Calculated properties

According to PBEsol+DMFT, Cr3Si (space group Pm-3n) has a computed E_gap of 0.0 eV. As measured, it has a band gap of 0 eV (A15, metallic, no gap). According to r2SCAN, Y2SeSF2 (space group P2/c) (2 + 2 superlattice) has a volume per atom of 20 Å3/atom. At the MACE-MPA-0 (machine-learned potential) level, Au1 Co1 Cu1 Ni2 (space group Pmn21, orthorhombic) (superlattice, 2/2 stacking) shows a bulk modulus K of 159 GPa. At the PBEsol+DMFT level, La2 N4 V1 W1 (space group P4/mmm, tetragonal) (superlattice, 1/1 stacking) shows a largest lasting magnetic moment of any d shell in the paramagnetic regime of 0.333 μB, a maximum short-time (τ = 0) d-shell moment of 1.736 μB and a quasiparticle mass renormalization of 1.248. At the r2SCAN level, Rb2MnBr4 (space group I4/mmm) (remark: not the ground state) shows a largest local spin magnetic moment μ_spin of 4.625 μB and an orbital contribution to the magnetic moment of the most magnetic element of 0.004 μB. At the OFR2 level, As2 Cu1 La2 Ni1 (space group P-6m2, hexagonal) shows a volume per atom of 21 Å3/atom. At the HSE06 level, Cu1 Pt1 Sc3 (space group P2/m, monoclinic) (superlattice, 1/1 stacking) shows a density of states within about 0.4 eV of the Fermi energy of 0.540 states/eV per atom. According to PBEsol, Cu2InAlS2Te2 (space group P1) has a ΔH_f of -0.4 eV atom⁻¹. At the revTPSS level, Lu2SbBi (space group R-3m) shows a density of states within about 0.4 eV of the Fermi energy of 0.173 states/eV per atom. According to PBEsol, Ca1 Sb2 Ti1 (space group R-3m, rhombohedral) has a density of states within about 0.4 eV of the Fermi energy of 0.478 states/eV per atom. At the HSE06 level, Sc3TiNi2 (space group P4/mmm) shows a density of states within about 0.4 eV of the Fermi energy of 0.711 states/eV per atom. At the HSE06 level, Na2Sr2ZnHgBi2 (space group P-4m2) (1 + 1 superlattice) shows a volume per atom of 31 Å3/atom. According to HSE12, a free-standing 2D crystal of As1 Ga1 Si1 Te1 has a computed E_g (direct) of 2.203 eV. At the r2SCAN level, Si1 Ti2 (space group P4/nmm, tetragonal) shows a volume per atom of 16 Å3/atom. At the rev-vdW-DF2 level, Hf1 Se4 V1 (space group P-3m1, trigonal) (superlattice, 2/2 stacking) shows a density of states within about 0.4 eV of the Fermi energy of 0.504 states/eV per atom, a spin polarisation of the electronic states near the Fermi level of 58.87 % and a largest local spin magnetic moment μ_spin of 1.207 μB. According to PBEsol, CrMoAs4 (space group P-6m2) (1 + 1 superlattice) has a ΔH_f of -0.1 eV atom⁻¹. At the M08-SO level, Be4CoAl (space group F-43m) shows a median optical excitation energy of 5.392 eV. According to HSE06, C1 Mg1 N2 (space group R-3m, rhombohedral) has an electron effective mass m* of 0.86 m_0. According to HSE06, H6 Mg1 Sr2 (space group P-3m1, trigonal) (remark: doubtful) has an electron effective mass m* of 0.39 m_0. At the vdW-DF3-opt1 level, B1 Pt2 (space group P63/mmc, hexagonal) shows a ΔH_f of -0.2 eV atom⁻¹. According to PBEsol+DMFT, C2 Cr1 V4 Zr1 (space group Amm2, orthorhombic) (superlattice, 1/1 stacking) has a largest lasting magnetic moment of any d shell in the paramagnetic regime of 0.342 μB, a maximum short-time (τ = 0) d-shell moment of 2.059 μB and a quasiparticle mass renormalization of 1.266. According to PBEsol, C1 Nb1 Zr1 (space group P-3m1, trigonal) (superlattice, 4/4 stacking) has a volume per atom of 15 Å3/atom. According to HLE17, a free-standing 2D crystal of Ge1 P1 (bilayer, parallel stacking, P over P) has a computed E_g (direct) of 2.056 eV. At the LDA level, Ag1 Al2 Au1 (space group P-1, triclinic) (superlattice, 2/2 stacking) shows a density of states within about 0.4 eV of the Fermi energy of 0.223 states/eV per atom. According to PBEsol, Ag1 Co1 Cu4 Ta2 (space group P21/m, monoclinic) (superlattice, 2/2 stacking) has a ΔH_f of 0.1 eV atom⁻¹. At the MACE-MPA-0 (machine-learned potential) level, Al1 Ru1 Ti1 (space group Pmma, orthorhombic) (superlattice, 2/2 stacking) shows a shear modulus (VRH average) of 52.72 GPa, a VRH Young's modulus of 139.7 GPa, a ν_H of 0.324, a longitudinal wave speed c_L in a polycrystal of 5.611 km/s, a speed of sound (shear waves, polycrystal) of 2.860 km/s and a Θ_D (elastic) of 386.0 K. At the HSE06 level, As1 Mg1 P1 (space group I212121, orthorhombic) (superlattice, 1/1 stacking) shows a ΔH_f of -0.4 eV atom⁻¹. According to TM, Cu2 Ge1 S3 (space group Imm2, orthorhombic) (remark: doubtful: it includes the strain energy of another functional's geometry) has a ΔH_f of -0.3 eV atom⁻¹. Experimentally, Cu2 Ge1 S3 (Cc) has a formation enthalpy of -213.7 kJ/mol (298 K, EMF with Cu4RbCl3I2 solid electrolyte). According to PBEsol, Ag1 Au1 Ba2 F2 O4 Sr2 (space group C2/m, monoclinic) (superlattice, 4/4 stacking) has a bulk modulus K of 47 GPa. At the vdW-DF-C09 level, Ba1 Cs1 Sb1 (space group P63/mmc, hexagonal) shows an electron effective mass m* of 0.22 m_0. At the PET-OMat-S (machine-learned potential) level, Mn2 Ni2 Pt1 (space group P4/n, tetragonal) (superlattice, 2/2 stacking) shows a bulk modulus K of 249 GPa. At the HSE06 level, Si1 Te2 (space group Pa-3, cubic) shows a computed E_gap of 0.0 eV.